Computed values

crystal; symmetry; system; method; remark; result; experimental value
MnO2; C2/m; -; DFT-r2SCAN; the magnetic order is undecided; "highest magnetic moment on any atom 2.58 μB; μ_0M 0.16 T; energy of the lowest non-ferromagnetic order relative to the ferromagnetic state -11 meV per magnetic atom"; MnO2 (rutile, P42/mnm): ordered moment = 2.34 μB (for Mn, neutron scattering)
PdV6; Cmmm; -; DFT-PBE; -; volume 14.1 A^3/atom; -
HfRbO2F; Pmma; -; r2SCAN+rVV10; -; total magnetic moment per atom 0.00 μB per atom; -
KTiF4; P4/mmm; -; constrained RPA (on PBEsol's bands without spin); -; "on-site Coulomb repulsion U in the frontier d bands from constrained RPA 7.1 eV; cRPA Hund's coupling J for the frontier d bands 0.48 eV; U/W (cRPA, frontier d bands) 4.22; energy cost of moving an electron between two ions divided by the hopping broadening of its orbitals 4.28"; -
GaIrGe; P4/nmm; no spin; DFT-r2SCAN; -; "density 11.44 g/cm3; cohesive energy 4.84 eV/atom; total DOS at the Fermi energy 0.39 per eV per atom"; -
Sr2CuFeN2; P42/mnm; -; DFT-r2SCAN; -; "highest magnetic moment on any atom 2.40 μB; μ_0M 0.00 T; energy of the lowest non-ferromagnetic order relative to the ferromagnetic state -20 meV per magnetic atom"; -
Mn4NCl5; C2/m; -; r2SCAN+U+rVV10; -; "highest magnetic moment on any atom 4.12 μB; μ_0M 0.00 T; energy of the lowest non-ferromagnetic order relative to the ferromagnetic state -125.8 meV per magnetic atom"; -
EuNaPO4; P-3m1; -; r2SCAN+U, with Eu²⁺ and U = 5 eV; -; "r2SCAN+U energy of the lowest unoccupied 4f state 12.4 eV; position of the highest occupied 4f level (r2SCAN+U) 2.0 eV"; -
Bi2MnSc; P-3m1; -; PBE with spin-orbit coupling, self-consistent; -; "magnetic anisotropy constant K (PBE, self-consistent) 3.84 MJ/m³; magnetic anisotropy energy (MAE) per magnetic atom from self-consistent PBE calculations 2.487 meV"; -
BaSrZrTiO6; P4/nmm; -; DFT-HSE06; -; "computed smallest direct band-gap energy E_g,dir 3.95 eV; density 5.76 g/cm3; energy relative to competing phases 24 meV atom⁻¹"; -
SrRh4P12; Im-3; -; DFT-PBE; -; formation energy per atom -0.65 eV/atom; -
LiNiCrO4; Imma; -; DFT-r2SCAN; -; volume 9.5 A^3/atom; -